Formula	Space group	System	Theory	Remark	Result	experimental value
β-germanium(IV) nitride	P6_3/m	-	DFT (LDA)	doubtful: it includes the strain energy of another functional's geometry	formation enthalpy -0.4 eV atom⁻¹	Ge3N4 (phase not stated): formation enthalpy -61.9 kJ/mol (298 K)
tetragonal KLaSn2O6	P4/mmm	-	r2SCAN+rVV10	doubtful	hole effective mass m_h* harmonically averaged over directions 2.067 m0	-
Al2Si2O7	C2/c	-	MACE-MPA-0 (machine-learned potential)	-	formation enthalpy -3.1 eV atom⁻¹	Al2Si2O7 (phase not stated): formation enthalpy -767.5 kcal/mol (298 K)
tetragonal CaOsO3	I4/mcm	-	DFT-PBE	doubtful	near-Fermi-level density of states (DOS, window half-width ≈ 0.2 eV) 0.558 states/eV per atom	-
tetragonal CuPO2	P4mm	-	DFT-PBEsol	-	density 5.069 g cm⁻³; average nearest-neighbor distance 1.957 Å; lattice constant a 3.913 Å; unit-cell edge length c 2.707 Å; mean distance d_avg of the 4 nearest atoms from the P site 1.956 Å	-
BiCuSeO	P4/nmm	at 7.5 GPa	DFT (r2SCAN)	without LO-TO splitting	top zone-centre optical mode 455 cm-1	-
cubic WSiO4	F-43m	-	MACE-MPA-0 (machine-learned potential)	-	atomic volume 24 A^3/atom	-
cubic barium plumbate	Pm-3m	-	MACE-MPA-0 (machine-learned potential)	-	atomic volume 16 A^3/atom	BaPbO3 (C2/m): volume 15.47 Å³/atom (diffraction)
InGaO3	Cm	-3% uniaxial strain along [010]	DFT-PBEsol	-	atomic volume 12 A^3/atom	unstrained InGaO3 (P63/mmc): volume 11.42 Å³/atom (diffraction)
cubic perovskite PbSnO3	Pm-3m	-	DFT-PBE	-	effective mass of electrons 0.23 m0	-
Nb6WC2N5	P3m1	+1.5% biaxial strain in the (0001) plane	DFT-PBEsol	-	strain along the (0001) plane normal -0.559 %	-
Zn2SnGeN4	Pc	-0.75% uniaxial strain along [001]	HSE06@PBE	-	computed E_g (direct) 1.869 eV	-
BaY2Zr	P-6m2	-0.5% uniaxial strain along [1-100]	DFT-PBEsol	-	lattice constant a 3.519 Å; unit-cell edge length c 11.81 Å; density 5.308 g cm⁻³; average nearest-neighbor distance 3.324 Å; d_min(Ba–first shell) 3.519 Å; longest center-to-vertex distance in the Ba coordination polyhedron 3.928 Å	-
orthorhombic ordered Mg0.75Zn0.25O	Cmmm	-1% biaxial strain in the (001) plane	MACE-MPA-0 (machine-learned potential)	-	lowest optical-branch frequency at the BZ center (negative for an imaginary mode) 146.3 cm-1	-
hexagonal YMnSe3	P6_3/mmc	-	DFT-PBE	-	atomic volume 26 A^3/atom	-
orthorhombic ordered W0.5Mo0.5	Cmmm	+2% biaxial strain in the (001) plane	DFT-PBE	doubtful: the k-mesh, or the interpolation on it, may be too coarse	near-Fermi-level density of states (DOS, window half-width ≈ 0.2 eV) 0.542 states/eV per atom	-
Pd4GeSi	P-6m2	-	DFT-PBE	-	atomic volume 15 A^3/atom	-
rhombohedral ordered Ge0.7Si0.3	R3m	+3% biaxial strain in the (0001) plane, other dimensions held	DFT-PBEsol	-	average in-plane stress (tensile positive) 4.942 GPa	-
ZrNbIr2	Amm2	-	DFT-PBEsol	-	atomic volume 17 A^3/atom	-
orthorhombic ZnCd2F2Br4	Pmmm	-	DFT (LDA)	-	computed band gap 1.5 eV	-
BiScSeTe2	-	sheet	DFT-PBEsol	-	ionization energy 5.4 eV	-
tetragonal Re3Ir	I4/mmm	+2% biaxial strain in the (001) plane, other dimensions held	MACE-MPA-0 (machine-learned potential)	-	energy relative to the unstrained structure 26.14 meV per atom; average in-plane stress (tensile positive) 13.47 GPa	-
tetragonal Ca3PbF8	P4/mmm	-	HSE06@PBE	-	computed E_g (direct) 6.058 eV	-
orthorhombic TaWMo2P4	Pmm2	-	DFT-PBE	-	lowest optical-branch frequency at the BZ center (negative for an imaginary mode) 75.18 cm-1	-
PbSn3O4	-	sheet	DFT-PBEsol	doubtful	ionization energy 4.7 eV	-
In7N2P3As2	Cm	-1.5% biaxial strain in the (010) plane, other dimensions held	DFT-PBEsol	-	computed band gap 0.0 eV	-
rhombohedral zinc germanium nitride	R3m	-	DFT-PBE	-	atomic volume 12 A^3/atom	ZnGeN2 (Pna21): volume 11.40 Å³/atom (diffraction)
orthorhombic BiIn3PAs3	Amm2	-	vdW-DF-cx	doubtful: it includes the strain energy of another functional's geometry	formation enthalpy 0.0 eV atom⁻¹	-
cubic RbSbP2	Fd-3m	-	SevenNet-l3i5 (machine-learned potential)	-	formation enthalpy 0.5 eV atom⁻¹	-
tetragonal Mg2In3As3	P4mm	-	DFT-PBEsol	-	atomic volume 21 A^3/atom	-
trigonal Ga2AlN3	P3m1	-	DFT-PBEsol	without LO-TO splitting	top zone-centre optical mode 746 cm-1	-
orthorhombic Pb2ZrSnO6	Amm2	-1% biaxial strain in the (001) plane	DFT (r2SCAN)	-	computed E_g (direct) 2.772 eV	-